With GGA-PBEsol, we obtain for intermetallic LiHg3 (space group #194) (+1.2% biaxial strain in the (0001) plane) a lattice parameter a of 6.318 Å and a c-axis lattice parameter of 4.710 Å. Experiment gives unstrained LiHg3 (Ni3Sn type, P63/mmc) a = 6.25 Å.
With r²SCAN, we obtain for a tin-for-indium substitution in indium fluoride (InF3) (space group #167) (1 in every 8 substituted) a lattice parameter a of 5.268 Å, a c-axis lattice parameter of 14.77 Å, a ⟨d⟩ from the doped site to its 6 NNs of 2.082 Å and a volume change per atom of 1.230 %.
With GGA-PBE, we obtain for Nb substituting for Ta in HfTaSi (space group Fmmm) (8.33% Nb) a lattice parameter a of 5.157 Å, a cell parameter along the b axis of 8.827 Å, a c-axis lattice parameter of 9.119 Å, a ⟨d⟩ from the doped site to its 15 NNs of 3.096 Å and a volume change per atom of 0.065 %.
Calculations on C2SiZr (space group #156) with GGA-PBEsol yield a lattice parameter a of 3.290 Å and a c-axis lattice parameter of 16.80 Å.
With GGA-PBEsol, we obtain for Sn substituting for Al (site 2 of 2) in ScInAl4N6 (space group Cm) (1 in 12) a lattice parameter a of 5.677 Å, a cell parameter along the b axis of 9.867 Å, a c-axis lattice parameter of 5.171 Å, a ⟨d⟩ from the doped site to its 4 NNs of 2.076 Å and a volume change per atom of 3.055 %.
Calculations on NiCuSb2 (space group P-3m1) with r²SCAN yield a lattice parameter a of 4.063 Å, a c-axis lattice parameter of 5.109 Å, a density of 8.316 g/cm^3, a mean nearest-neighbour (NN) spacing of 2.584 Å and a min. internuclear distance of 2.554 Å. As measured, it has a = 4.057, c = 5.134 Å (300 K, synchrotron powder XRD).
Calculations on a nitrogen-for-selenium substitution in NbS2Se2W (space group #187) (25% N-doped) with PBE+D3(BJ) yield a lattice parameter a of 3.234 Å, a c-axis lattice parameter of 11.98 Å, a ⟨d⟩ from the doped site to its 3 NNs of 2.044 Å and a volume change per atom of -5.905 %.
With GGA-PBE, we obtain for intermetallic Ti2Ag (space group #139) a lattice parameter a of 2.936 Å, a c-axis lattice parameter of 12.06 Å, a density of 6.506 g/cm^3, a mean nearest-neighbour (NN) spacing of 2.841 Å and a min. internuclear distance of 2.793 Å. As measured, Ti2Ag (I4/mmm) has a = 2.95 Å (MoSi2 type (C11b)).
Calculations on Na2ZnSe2 (space group Ibam) with GGA-PBE yield a lattice parameter a of 6.704 Å, a cell parameter along the b axis of 11.73 Å and a c-axis lattice parameter of 6.224 Å. As measured, it has a = 6.628 Å (300 K, powder XRD, on the paper's own axes).
With GGA-PBE, we obtain for a sulfur-for-phosphorus substitution (next to 6 Mn and 3 Ni) in manganese nickel phosphide (MnNiP) (space group #189) (1 in every 9 substituted) a lattice parameter a of 5.864 Å, a c-axis lattice parameter of 3.474 Å, a ⟨d⟩ from the doped site to its 9 NNs of 2.435 Å and a volume change per atom of 0.702 %.
With GGA-PBEsol, we obtain for a (100) film of MnAlGe (about 8 Å thick) a lattice parameter a of 3.847 Å, a cell parameter along the b axis of 5.835 Å, a mean nearest-neighbour (NN) spacing of 2.479 Å and a distance between the outermost atomic planes of 6.108 Å.
With r²SCAN, we obtain for a magnesium-for-indium substitution (site 3 of 4) in indium gallium aluminum antimonide (In4GaAlSb6) (space group #6) (1 in every 8 substituted) a lattice parameter a of 7.868 Å, a cell parameter along the b axis of 4.515 Å, a c-axis lattice parameter of 11.13 Å, a ⟨d⟩ from the doped site to its 4 NNs of 2.780 Å and a volume change per atom of -0.464 %.
Calculations on Ga3Al2Sb5 (space group R3m) with GGA-PBE yield a lattice parameter a of 4.402 Å, a c-axis lattice parameter of 53.84 Å, a density of 4.809 g/cm^3, a mean nearest-neighbour (NN) spacing of 2.693 Å and a min. internuclear distance of 2.688 Å.
With r²SCAN, we obtain for a zirconium-for-hafnium substitution in hafnium tantalum carbide (HfTa2C3) (space group #139) (11.1% Zr-doped) a lattice parameter a of 3.198 Å, a c-axis lattice parameter of 13.54 Å, a ⟨d⟩ from the doped site to its 6 NNs of 2.287 Å and a volume change per atom of 0.164 %.
Calculations on a selenium-for-sulfur substitution (next to 1 Ta and 2 W) in a sheet of tantalum tungsten molybdenum sulfide (TaWMoS6) (1 in every 30 substituted) with r²SCAN yield a lattice parameter a of 3.256 Å, a cell parameter along the b axis of 16.91 Å, a distance between the outermost atomic planes of 3.274 Å, a ⟨d⟩ from the doped site to its 3 NNs of 2.572 Å and a relative variation of the area per atom of 0.252 %.
With GGA-PBEsol, we obtain for a bismuth-for-mercury substitution (site 1 of 2) in ordered Cd0.75Hg0.25Te (space group #156) (25% Bi-doped) a lattice parameter a of 4.600 Å, a c-axis lattice parameter of 30.53 Å, a ⟨d⟩ from the doped site to its 4 NNs of 3.063 Å and a volume change per atom of 1.853 %.
Calculations on a phosphorus-for-sulfur substitution (site 3 of 4) in Mo3S4Te4W (space group #156) (1 in every 16 substituted) with r²SCAN+rVV10 yield a lattice parameter a of 3.340 Å, a c-axis lattice parameter of 26.66 Å, a ⟨d⟩ from the doped site to its 3 NNs of 2.448 Å and a volume change per atom of -0.399 %.
With rev-vdW-DF2, we obtain for I substituting for Te (next to 1 Hf and 2 Ta) in HfTaTe4 (space group P2/m) (25% I) a lattice parameter a of 6.693 Å, a cell parameter along the b axis of 3.775 Å, a c-axis lattice parameter of 6.851 Å, a ⟨d⟩ from the doped site to its 3 NNs of 2.926 Å and a volume change per atom of 2.815 %.
With r²SCAN, we obtain for a titanium-for-gallium substitution (site 1 of 4) in indium gallium aluminum phosphide (InGa4AlP6) (space group #156) (1 in every 12 substituted) a lattice parameter a of 3.906 Å, a c-axis lattice parameter of 19.35 Å, a ⟨d⟩ from the doped site to its 4 NNs of 2.422 Å and a volume change per atom of 1.001 %.
With PBE+D3(BJ), we obtain for ordered Hf0.5Zr0.5Se2 (space group #164) a lattice parameter a of 3.725 Å and a c-axis lattice parameter of 24.24 Å.
Calculations on CaZnO2 (space group P3m1) with GGA-PBEsol yield a lattice parameter a of 3.493 Å and a c-axis lattice parameter of 16.34 Å.
Calculations on In substituting for W in MoWS4 (space group P-3m1) (1 in 8) with PBE+D3(BJ) yield a lattice parameter a of 3.186 Å, a c-axis lattice parameter of 24.07 Å, a ⟨d⟩ from the doped site to its 6 NNs of 2.531 Å and a volume change per atom of 1.655 %.
Calculations on a zinc-for-iron substitution in L12 FeNi3 (12.5% Zn-doped) with GGA-PBEsol yield a lattice parameter a of 3.489 Å, a ⟨d⟩ from the doped site to its 12 NNs of 2.494 Å and a volume change per atom of 0.183 %.
With r²SCAN, we obtain for indium gallium aluminum nitride (InGa2Al3N6) (space group #8) a lattice parameter a of 11.79 Å, a cell parameter along the b axis of 3.194 Å and a c-axis lattice parameter of 7.596 Å.
Calculations on ordered In0.75Ga0.25P (space group #215) with r²SCAN yield a lattice parameter a of 5.791 Å.
With GGA-PBE, we obtain for a boron-for-nitrogen substitution (site 3 of 4) in ordered W0.5Mo0.5N (space group #156) (25% B-doped) a lattice parameter a of 2.889 Å, a c-axis lattice parameter of 11.60 Å, a ⟨d⟩ from the doped site to its 6 NNs of 2.229 Å and a volume change per atom of 2.685 %.
With GGA-PBEsol, we obtain for magnesium zinc oxide (MgZn2O3) (space group #156) a lattice parameter a of 3.253 Å and a c-axis lattice parameter of 15.48 Å.
With GGA-PBEsol, we obtain for beryllium yttrium tantalum silicide (Be2YTaSi2) (space group #164) a lattice parameter a of 3.709 Å and a c-axis lattice parameter of 7.308 Å.
Calculations on GeSb2SeTe3 (space group R3m) with rev-vdW-DF2 yield a lattice parameter a of 4.220 Å, a c-axis lattice parameter of 40.70 Å, a density of 6.175 g/cm^3, a mean nearest-neighbour (NN) spacing of 2.955 Å and an average interlayer spacing of 13.57 Å.
With r²SCAN, we obtain for a fluorine-for-carbon substitution in hafnium tungsten carbide (HfWC) (space group #156) (1 in every 9 substituted) a lattice parameter a of 3.140 Å, a c-axis lattice parameter of 4.985 Å, a ⟨d⟩ from the doped site to its 6 NNs of 2.389 Å and a volume change per atom of 1.544 %.
Calculations on a zirconium-for-tantalum substitution (next to 7 Ge and 3 Si) in Ge5SiTa3 (space group #5) (1 in every 9 substituted) with r²SCAN yield a lattice parameter a of 4.966 Å, a cell parameter along the b axis of 8.582 Å, a c-axis lattice parameter of 6.744 Å, a ⟨d⟩ from the doped site to its 10 NNs of 2.817 Å and a volume change per atom of 1.220 %.
Calculations on a zinc-for-lanthanum substitution in Ba2LaO6Sb (space group #148) (1 in every 4 substituted) with GGA-PBEsol yield a lattice parameter a of 6.034 Å, a c-axis lattice parameter of 14.64 Å, a ⟨d⟩ from the doped site to its 6 NNs of 2.199 Å and a volume change per atom of -3.174 %.